DFT results

compound, symmetry, case, method, remark, result, experiment
gray As, R-3m, -, PBE0, it relaxed far from the starting structure; from a calculation that gave no moduli, elastic constant C11 108 GPa; elastic constant C12 18.0 GPa; elastic constant C13 1.8 GPa; elastic constant C33 1.9 GPa; elastic constant C44 0.3 GPa; elastic constant C66 45.2 GPa, "C11 123.6 GPa (α-As), C12 19.7 GPa (α-As), C13 62.3 GPa (295 K, quoted from Pace et al.), C33 58.7 GPa (single crystal, ultrasonic pulse echo), C44 22.6 GPa (α-As), C66 50 GPa (single crystal, ultrasonic pulse echo)"
Na₂CdGe₂Se₆, Cc, on the r2SCAN+rVV10 structure, r2SCAN0, -, computed band gap 3.35 eV, -
BaIrO₃, Pm3̄m, -, r2SCANh, -, volume 12.9 Å³/atom, volume 13.79 Å³/atom (diffraction)
α-SnSe, Pnma, -, DFT (r2SCAN), -, cohesive energy 3.35 eV per atom, cohesive energy 619 kJ/mol (heats of formation)
CsTa3O6(SeO3)2, P-3m1, on the r2SCAN structure, DD-RSH-CAM with spin-orbit coupling, -, computed least direct gap 5.72 eV, -
scheelite-type EuWO₄, -, -, PBEsol+U, on the crystal relaxed again in that, static permittivity 11.2, "static permittivity 7.3 (scheelite type, at 450 kHz)"
MgNb2O6, Pbcn, -, r2SCAN+D4, -, computed band gap 4.12 eV, "optical gap 4.2 eV (single crystal, 15 K, optical absorption edge)"
perovskite CaSnO₃, -, -, hybrid DFT (HSE06), -, lattice constant a 5.674 Å; lattice constant b 7.890 Å; lattice constant c 5.510 Å, "a = 3.93 Å (E2_1 (perovskite type), on the paper's own axes)"
rock-salt NaI, -, -, DFT (PBEsol), -, volume 32.8 Å³/atom, volume 33.90 Å³/atom (diffraction)
C54-TiSi₂, -, -, PBE+D3, -, lattice constant a 4.732 Å; lattice constant b 8.126 Å; lattice constant c 8.467 Å, "a = 4.8, b = 8.268, c = 8.552 Å (diffraction, on the paper's own axes)"
Ag, -, -, revPBE+D3, -, longitudinal speed of sound 3.96 km/s; transverse speed of sound 1.91 km/s; Debye temperature 247 K, "longitudinal speed of sound 3.71 km/s (polycrystal), transverse speed of sound 1.61 km/s (isotropic), Debye temperature 210 K (fcc, at T near the Debye temperature, x-ray diffraction)"
ZnSb2O6, P42/mnm, -, r2SCANh, -, volume 11.2 Å³/atom, volume 11.19 Å³/atom (diffraction)
rock-salt CaTe, Fm3̄m, -, r2SCAN-L, -, energy of formation -1.85 eV/atom, "formation enthalpy -65 kcal/mol (NaCl type, 298 K)"
T′-Nd₂CuO₄, I4/mmm, -, HSE06+D3, -, electronic permittivity 4.74, -
rock-salt CoO, Fm3̄m, -, DFT (PBEsol), -, volume 8.8 Å³/atom, volume 9.71 Å³/atom (diffraction)
xenotime YPO₄, I4₁/amd, on the r2SCAN structure, DD-r2SCANH with spin-orbit coupling, -, computed least direct gap 9.90 eV, "optical gap 8.55 eV (powder, 7 K, exciton peak in VUV luminescence excitation spectrum)"
KCu₄AsS₄, P2₁, on the r2SCAN structure, hybrid DFT (HSE06), -, computed band gap 2.25 eV, -
Ba₂YInTe₅, Cmc2₁, -, HSEsol, -, energy of formation -1.53 eV/atom, -
Cs₂Hg₃I₈, Cm, -, DFT (PBEsol), -, lattice constant a 7.341 Å; lattice constant b 21.870 Å; lattice constant c 7.699 Å; cell angle β 109.63 degrees, -
SrIn₂As₂, P6₃/mmc, -, SCAN, -, bulk modulus 51 GPa, -
AlB2-type CrB₂, -, -, vdW-DF2, -, bulk modulus 223 GPa, bulk modulus 228 GPa
SbTeI, C2/m, -, r2SCAN0, -, computed band gap 1.99 eV, "SbTeI (phase not stated): optical gap 1.25 eV (along c, light polarised E parallel to c)"
FeSiO3, Pbca, -, DFT (LDA), it relaxed far from the starting structure, spin moment of Fe 3.31 μB, -
spinel ZnCr₂Se₄, -, -, DFT (PBEsol), -, volume 20.1 Å³/atom, -
Li₂GeO₃, Cmc2₁, -, BLYP, -, elastic constant C33 130 GPa; elastic constant C44 50.7 GPa; elastic constant C66 36.5 GPa, -
Laves phase CsBi₂, -, -, vdW-DF-cx, -, longitudinal speed of sound 2.45 km/s; transverse speed of sound 1.24 km/s; Debye temperature 124 K, "Debye temperature 123 K (single crystal, calorimetric, low-temperature specific heat)"
kagome-staircase Ni₃V₂O₈, -, -, hybrid DFT (HSE06), -, isotropic shear modulus 71.1 GPa; isotropic Young's modulus 183 GPa; isotropic Poisson's ratio 0.284; elastic constant C11 223 GPa; elastic constant C12 90.5 GPa; elastic constant C13 90.8 GPa, -
half-Heusler LaPdBi, -, -, revPBE+D3, -, energy of formation -0.93 eV/atom, -
Ti2GaN, P63/mmc, -, r2SCAN+rVV10, -, volume 12.8 Å³/atom, -
B2 CsI, -, -, DFT (r2SCAN), -, energy of formation -1.78 eV/atom, "formation enthalpy -336.7 kJ/mol (B2, 298 K)"
A15-type V₃Ge, -, -, AM05, -, isotropic shear modulus 50.2 GPa; isotropic Young's modulus 139 GPa; isotropic Poisson's ratio 0.386; elastic constant C11 254 GPa; elastic constant C12 177 GPa; elastic constant C13 177 GPa, "C11 286.6 GPa (A15, single crystal, 77 K), C12 113.3 GPa (A15, single crystal, 77 K)"
K₂Hg₃Sn₂S₈, Aea2, -, hybrid DFT (HSE06), -, computed band gap 2.44 eV, "band gap 2.39 eV (α, orthorhombic)"